Computed values

Within DFT-PBEsol, monoclinic Hg3PI3 in Pm is found to have a direction-averaged hole mass m_h (harmonic mean) of 0.211 m0, a VRH shear modulus G of 6.13 GPa, an E_VRH of 16.40 GPa, a ν_VRH of 0.338 and a v_L (polycrystal) of 1.916 km/s.
tetragonal In5RhHf in P4/mmm (under 0.5 GPa) was studied in DFT-PBEsol, where its calculated band gap E_g equals 0.0 eV.
orthorhombic Ru2BC3 in Fmm2 was studied in DFT-PBEsol, where its unit-cell parameter a equals 5.253 angstrom, its unit-cell edge length b equals 9.300 angstrom, its lattice constant c equals 8.528 angstrom, its crystallographic density D_x equals 7.938 g/cm³ and its ⟨d_NN⟩ equals 1.727 angstrom.
Within vdW-DF-C09, VCdI4 in C2/m is found to have a calculated band gap E_g of 0.3 eV.
chalcopyrite copper indium telluride (-1.5% [001] uniaxial strain) was studied in DFT-PBEsol (remark: doubtful: the gap is so narrow that the bands may be crossed or inverted), where its calculated minimum direct energy gap equals 0.050 eV. Experimentally, unstrained CuInTe2 (chalcopyrite, I-42d) has a band gap of 0.95 eV (298 K).
Within hybrid DFT (HSE06), monoclinic CrRbF3 in C2/m is found to have a volume of 19 Å^3/atom.
orthorhombic NiCo5NbTi in Pmm2 was studied in PET-OMat-S (machine-learned potential), where its VRH shear modulus G equals 105.7 GPa, its E_VRH equals 269.8 GPa, its ν_VRH equals 0.276, its v_L (polycrystal) equals 6.275 km/s, its polycrystalline transverse sound velocity equals 3.491 km/s and its elastic-constant Debye temperature T_D equals 508.1 K.
hexagonal Ni3Hf3Ge2Si in P-62m (+2.4% isotropic strain within the (10-10) plane) was studied in MS-B86bl, where its mean density of states in a window of roughly ±0.2 eV centred on E_F equals 0.473 states/eV per atom.
Within PET-OMat-S (machine-learned potential), monoclinic ordered MnGaAl0.5In0.5 in Cm is found to have a formation energy from the elements of -0.1 eV atom⁻¹.
Within SG4, monoclinic Fe2HfYCGe2 in Cm (under 2.5 GPa) is found to have a volume of 14 Å^3/atom.
rhombohedral IrInF6 in R-3 was studied in hybrid DFT (HSE06), where its calculated minimum direct energy gap equals 3.631 eV.
Within vdW-DF2, tetragonal AgPdHf in I4mm (-1% [110] uniaxial strain) is found to have a mean density of states in a window of roughly ±0.2 eV centred on E_F of 0.464 states/eV per atom, an average electron speed at the Fermi level of 4.755 10⁵ m/s, an E_strain of 1.053 meV atom⁻¹ and a uniaxial stress (tension positive) of -1.744 GPa.
Within DFT-PBEsol, BaSrAg2Te2F2 in P4mm is found to have a calculated band gap E_g of 1.4 eV.
tetragonal ZnMgBa2N in P4/mmm was studied in DFT-PBEsol, where its formation energy from the elements equals -0.3 eV atom⁻¹.
rhombohedral TlTmTe2 in R-3m was studied in DFT-PBEsol (remark: not the ground state), where its formation energy from the elements equals -0.9 eV atom⁻¹.
Hf2Pt2Co2ZnGa in P-4m2 was studied in DFT (LDA), where its net magnetization equals 0.2 μ_B/atom.
rhombohedral AsAt3 in R-3 was studied in vdW-DF2, where its volume equals 48 Å^3/atom.
Within rMS-RPBEl, tetragonal WSc2 in I4/mmm is found to have a volume of 22 Å^3/atom.
Within DFT (r2SCAN), triclinic H3Se2 in P1 (under 3 GPa) is found to have an electron band mass of 0.35 m0.
trigonal Al5InSbAs5 in P3m1 was studied in hybrid DFT (HSE06), where its unit-cell parameter a equals 4.112 angstrom, its lattice constant c equals 20.30 angstrom, its crystallographic density D_x equals 4.169 g/cm³, its ⟨d_NN⟩ equals 2.486 angstrom, its min. Al–1NN distance equals 2.455 angstrom and its distance from Al to its farthest first-shell neighbor equals 2.587 angstrom.
tetragonal Au2PtTi3 in P4/mmm was studied in DFT (r2SCAN), where its crystallographic density D_x equals 12.07 g/cm³, its ⟨d_NN⟩ equals 2.779 angstrom, its unit-cell parameter a equals 3.291 angstrom, its lattice constant c equals 9.309 angstrom and its Ti-site bond distance averaged over the first neighbor shell equals 2.936 angstrom.
Within DFT-PBEsol, CsSrBiBr6 in P-31c (on the lattice of CsCaBiBr6) is found to have a calculated band gap E_g of 3.7 eV.
hexagonal GaNiSc in P-62m was studied in DFT (LDA) (remark: doubtful: it includes the strain energy of another functional's geometry), where its formation energy from the elements equals -0.7 eV atom⁻¹.
tetragonal AlCu4Sc5 in P4/mmm (+4.5% [100] uniaxial strain) was studied in r²SCAN+D3(BJ)-ATM, where its mean density of states in a window of roughly ±0.2 eV centred on E_F equals 0.656 states/eV per atom.
orthorhombic AlCuNi in Imma (under 4.5 GPa) was studied in HSEsol, where its volume equals 12 Å^3/atom.
hexagonal AlAuV4Si2 in P-6m2 was studied in DFT (LDA), where its volume equals 15 Å^3/atom.
tetragonal ZnAu5Ba in I-4m2 was studied in LDA (VWN), where its mean density of states in a window of roughly ±0.2 eV centred on E_F equals 0.384 states/eV per atom.
Within MS-PBEl, tetragonal Al2InBSb4 in P-4m2 (remark: doubtful: it includes the strain energy of another functional's geometry) is found to have a formation energy from the elements of 0.1 eV atom⁻¹.
trigonal ordered Hf0.5Zr0.5S1.75Se0.25 in P3m1 was studied in rev-vdW-DF2, where its formation energy from the elements equals -1.7 eV atom⁻¹.
tetragonal Li2CN2 (lithium cyanamide) in I4/mmm (-0.5% isotropic strain within the (001) plane) was studied in DFT (LDA), where its volume equals 11 Å^3/atom. As measured, unstrained Li2CN2 (I4/mmm) has a volume of 11.78 Å³/atom (diffraction).
Within DFT (r2SCAN), monoclinic Sc2C2N4O in C2/c (remark: doubtful) is found to have a direction-averaged hole mass m_h (harmonic mean) of 1.506 m0.
Within SevenNet-0 (machine-learned potential), tetragonal AlScMgTe4 in I-4 (+0.5% [110] uniaxial strain) is found to have a volume of 35 Å^3/atom.